Hf3Ti2N5 (space group I4/mmm), Sn substituting for Hf (site 2 of 2), 1 in 15 by HSE06 (remark: doubtful: it includes the strain energy of another functional's geometry) → ΔE_sub 6.6 eV
MgLaZnIn2 (space group I-4m2), Si substituting for In, 1 in 10 by PBEsol → N(E) within ~0.4 eV of EF 0.351 states/eV per atom
Cd4Hg2S3Se3 (space group Pmm2), neutral native Hg interstitial, 24-atom cell by r2SCAN → calculated energy separation between the highest filled and lowest empty states 0.000 eV
Na3AuO2(100) slab (space group P42/mnm), 9.7 Å film by SOGGA → calculated electronic band gap 1.5 eV
Fe3Co2Pt4(001) slab (space group C2/m), 15.0 Å film by EAM (force field) → specific surface energy 2.7 J/m2
elpasolite K2NaCrF6(110) slab, 8.8 Å film by LDA → total magnetic moment per atom 0.3 μB/atom
BaSr2Ag3O6 (space group C2/m) by r2SCAN → N(E) within ~0.4 eV of EF 0.153 states/eV per atom
RhPdGa(110) slab (space group I4mm), 12.3 Å film by HSE06 (remark: doubtful: it includes the strain energy of another functional's geometry) → specific surface energy 1.6 J/m2
cubic TiAl3, Re atom occupying an Al lattice site, 1 in 24 by HSE06 → ΔE_sub -0.7 eV
Ag4Al3, (100) film, about 11 Å thick ({211} on the underlying cubic axes) by N12 → workfunction 4.2 eV
V5S8 (space group C2/m) by r2SCAN+rVV10 → largest local magnetic moment (spin contribution) 1.876 μB; vs measured: ordered moment = 1.5 μB (for V, neutron diffraction)
Mg2CdZn2Se5(100) slab (space group Imm2), 4.1 Å film by r2SCAN → electron affinity χ 3.2 eV
Co2Pt3Ni (space group P-3m1) by PBEsol+DMFT → max. long-lived d moment (PM state) 1.593 μB, largest instantaneous d-electron local moment 1.914 μB, quasiparticle mass renormalisation 3.453
La3ZnAl3Si2 (space group P-62m), (10-10) surface, 18.7 Å film by PBEsol → workfunction 2.5 eV
A15 Mo3Sn (space group Pm-3n), Y substituting for Sn, 1 in 8 by r2SCAN → lattice parameter a 5.114 angstrom, mean dopant–neighbour distance over the 12 closest atoms 2.911 angstrom, relative change in mean atomic volume 1.226 %
Ba2Cu2SO3 (space group Fmmm) by PBEsol → V/N 17 Å3/atom
Sr3Pd (space group Cmcm), Hf atom occupying a Sr lattice site (14-fold site), 1 in 18 by PET-OMAD-S (machine-learned potential) → ΔE_sub 1.7 eV
Au2Cu2Sn3Bi (space group P3m1), neutral antisite Cu on the Au sublattice (next to 3 Bi, 2 Cu and 3 Sn), 32-atom cell, from the pure elements by AM05 (remark: doubtful: it includes the strain energy of another functional's geometry) → ΔEf 0.5 eV
CdZn6Te7 (space group R3m) by PET-MAD-S 1.6+D3(BJ) (machine-learned potential) → C44 18.82 GPa, Hill-averaged Poisson ratio 0.301
YNi2SiP (space group I4mm), (100) surface, 7.7 Å film by HSE06 (remark: doubtful: it includes the strain energy of another functional's geometry) → specific surface energy 1.8 J/m2
MgCd3HgTe5 (space group Cm), (010) surface, 6.9 Å film by WC → VBM depth below vacuum 5.3 eV
HfTa5Ir10 (space group P2/m) by SevenNet-0 (machine-learned potential) → formation energy -0.7 eV per atom
MgCd2Se3 (space group Cm), neutral native Cd interstitial, 24-atom cell, from the pure elements by PET-OMat-S (machine-learned potential) → ΔEf 2.2 eV
HfZr2Zn3(110) slab (space group P4/mmm), 9.3 Å film by SOGGA → workfunction 4.1 eV
Y6PtZn5 (space group Cmmm), (010) surface, 7.4 Å film by r2SCAN → N(E) within ~0.2 eV of EF 0.845 states/eV per atom
VMoC (space group Pca21), P atom occupying a C lattice site, 1 in 8 by PBEsol → N(E) within ~0.4 eV of EF 0.614 states/eV per atom
Ta2NbAl2(100) slab (space group P4/mbm), 13.9 Å film by HSE06 → workfunction 4.3 eV
RbCdBiBrCl5 (space group P1) by r2SCAN → formation energy -1.5 eV per atom
FePd2Cu(100) slab (space group I4/mmm), 3.9 Å film by PET-OMat-S (machine-learned potential) → specific surface energy 1.6 J/m2
CdZn5S3Se3 (space group R3), neutral Se vacancy, 24-atom cell, from the pure elements by revTPSS (remark: doubtful: it includes the strain energy of another functional's geometry) → ΔEf 2.9 eV
Ca2PdCuP2 (space group P-6m2), Mg atom occupying a Ca lattice site, 1 in 18 by HSE06 (remark: doubtful) → ΔE_sub 1.3 eV
ZrNiGe(100) slab (space group Pnma), 9.8 Å film by SevenNet-l3i5 (machine-learned potential) → specific surface energy 1.7 J/m2